orthorhombic silica (SiO2) (Cmcm, No. 63), biaxial ε_∥ = -0.5%, (100) plane
functional: HSE06@PBE
calculated bandgap energy: 7.3 eV
experiment: unstrained SiO2 (amorphous, fused silica): band gap = 9.0 eV (298 K)

rhombohedral sodium yttrium fluoride (NaYF4) (R-3m, No. 166)
functional: rVV10
E_form: -3.8 eV atom⁻¹
experiment: NaYF4 (alloy, P-6): formation enthalpy = -2311 kJ/mol (298 K, oxide melt solution calorimetry)

monoclinic Ge1 Si3 Ti3 Zr1 (Pm, No. 6)
functional: WC
DOS within ~0.2 eV of E_F: 0.312 states/eV per atom

orthorhombic hafnium molybdenum sulfide (HfMoS5) (Pmn21, No. 31)
functional: DFT-PBE
remark: doubtful: it includes the strain energy of another functional's geometry
E_form: -0.6 eV atom⁻¹

tetragonal intermetallic PdFe2CoNi8 (P4/mmm, No. 123)
functional: DFT-PBE
average volume per atom: 11 Å3/atom

orthorhombic molybdenum zirconium sulfide (MoZrS4) (Cmmm, No. 65), at p = 1 GPa
functional: PW91
DOS within ~0.2 eV of E_F: 0.767 states/eV per atom

CdHgTe2 (P3m1), +2% biaxial strain in the (0001) plane, other dimensions held
functional: DFT (LDA)
remark: without LO-TO splitting
top zone-centre optical mode: 141 1/cm

hexagonal boron nitride (BN) (P-6m2, No. 187), biaxial ε_∥ = +3%, (0001) plane
functional: HSE06@PBE
calculated bandgap energy: 5.5 eV
experiment: unstrained BN (P-6m2): optical gap = 6.04 eV (deep-UV cryogenic micro-photoluminescence of the exciton)